Experiment gives the (110) surface of GaP (F-43m) an electron affinity of 3.74 eV ((110) face, photoemission ionisation energy less the band gap). Within r²SCAN, a 3C-gallium phosphide(110) slab (t$_{film}$ = 11.5 Å) is found to have an electron affinity of 4.19 eV.
a R8 germanium(11$\bar{2}$0) slab (H-passivated thin film, t = 12.5 Å) was studied in PBE, where its calculated lowest direct bandgap equals 0.479 eV.
Within r²SCAN, Ge substituting for P in Al4PAs2Sb [P-42m] (1 in 4) is found to have a calculated largest energy gap near the Fermi level of 0.820 eV and a calculated gap between the highest occupied and lowest unoccupied levels of 0.000 eV.
Within r²SCAN, neutral interstitial O in NaAlSi [P4/nmm, #129] (supercell of 24 atoms) is found to have a density of states within about 0.4 eV of the Fermi energy of 0.128 states/eV per atom.
Within LDA, the (0001) surface plane of yttrium oxide (Y$_2$O$_3$) [R$\bar{3}$c, #167] (t$_{film}$ = 12.7 Å) is found to have an ionization potential of 3.79 eV.
In the lab, RbCl (cubic, Fm-3m) shows a density of 2.76 g/cm³ (298 K). Within PBEsol, B2 rubidium chloride is found to have an a of 3.888 Å, a density of 3.417 g/cm³, a mean nearest-neighbour distance of 3.367 Å and an average distance from Rb to its 8 nearest neighbors of 3.367 Å.
Within PBEsol, Sn$_2$GeSiO$_8$ [P2/m, #10] is found to have an electron effective mass of 0.23 m₀.
Within WC, the neutral Co vacancy in Fe$_7$Co [Im$\bar{3}$m, #229] (supercell of 32 atoms) is found to have a density of states within about 0.4 eV of the Fermi energy of 0.852 states/eV per atom, a degree of spin polarisation around E$_F$ of 16.68 %, a total spin magnetic moment of the cell of 69.14 μ_B and a largest on-site spin moment of 2.431 μ_B.
In experiments on AlCu (C2/m), the volume is 14.03 Å³/atom (diffraction). AlCu [R$\bar{3}$m, #166] was studied in EAM (force field), where its mean atomic volume equals 13.4 Å³/atom.
a cubic silicon diphosphide(001) slab (t$_{film}$ = 8.5 Å) was studied in optB88-vdW (remark: doubtful: it includes the strain energy of another functional's geometry), where its surface energy γ equals 0.69 J m-2.
a rutile magnesium fluoride(001) slab (t$_{film}$ = 7.6 Å) was studied in PBEsol, where its surface energy γ equals 1.06 J m-2.
B substituting for Zn (next to 1 S and 3 Te) in Zn4SSeTe2 [P3m1] (1 in 16) was studied in PBE+D3(BJ), where its calculated largest energy gap near the Fermi level equals 0.520 eV and its calculated gap between the highest occupied and lowest unoccupied levels equals 0.000 eV.
Neutral interstitial Li in wurtzite silicon carbide (+1.5% biaxial (0001) strain, 36-atom supercell, C-rich conditions) was studied in PET-OMAD-S (machine-learned potential), where its energy of formation equals 1.02 eV.
a monoclinic arsenic telluride(100) slab (t$_{film}$ = 7.0 Å) was studied in PBE, where its ionization potential equals 4.82 eV.
The neutral H vacancy (site 2 of 2) in LaYH$_6$O$_6$ [P$\bar{6}$, #174] (supercell of 28 atoms) was studied in PBE, where its total spin magnetic moment of the cell equals 1 μ_B and its largest on-site spin moment equals 0.794 μ_B.
A nanosheet of BiNbC$_2$ [R3m, #160] (number of layers: 2) was studied in r2SCAN+rVV10 (remark: doubtful), where its work function Φ equals 5.90 eV.
A nanosheet of WSSe [P$\bar{3}$m1, #164] (number of layers: 2) was studied in r2SCAN+D3(BJ) (remark: doubtful), where its electron effective mass equals 0.33 m₀.
SnSi$_5$ [P2/m, #10] was studied in PBEsol, where its average distance from Sn to its 4 nearest neighbors equals 2.590 Å.
a K$_2$Au$_2$GeSe$_4$(010) slab [Fddd, #70] (t$_{film}$ = 14.0 Å) was studied in LDA, where its electron affinity equals 3.99 eV.
Within HSE06@PBE, Zr$_3$GeO$_8$ [I$\bar{4}$2m, #121] is found to have a calculated E$_{gap}$ of 6.03 eV.
A neutral native Cd interstitial in Sc$_6$CdIn [P$\bar{6}$m2, #187] (supercell of 24 atoms) was studied in PBEsol, where its largest displacement of a host atom equals 1.533 Å.
an YCoC$_2$(010) slab [Amm2, #38] (t$_{film}$ = 9.0 Å) was studied in PBE, where its work function Φ equals 4.13 eV.
Within PBE, the (100) surface of Sr2PdO3 [Immm] (5.4 Å film) is found to have a surface energy γ of 1.37 J m-2.
The neutral C vacancy (site 3 of 3) in Ti$_8$C$_5$ [R$\bar{3}$m, #166] (supercell of 26 atoms) was studied in PBEsol, where its density of states within about 0.4 eV of the Fermi energy equals 0.574 states/eV per atom.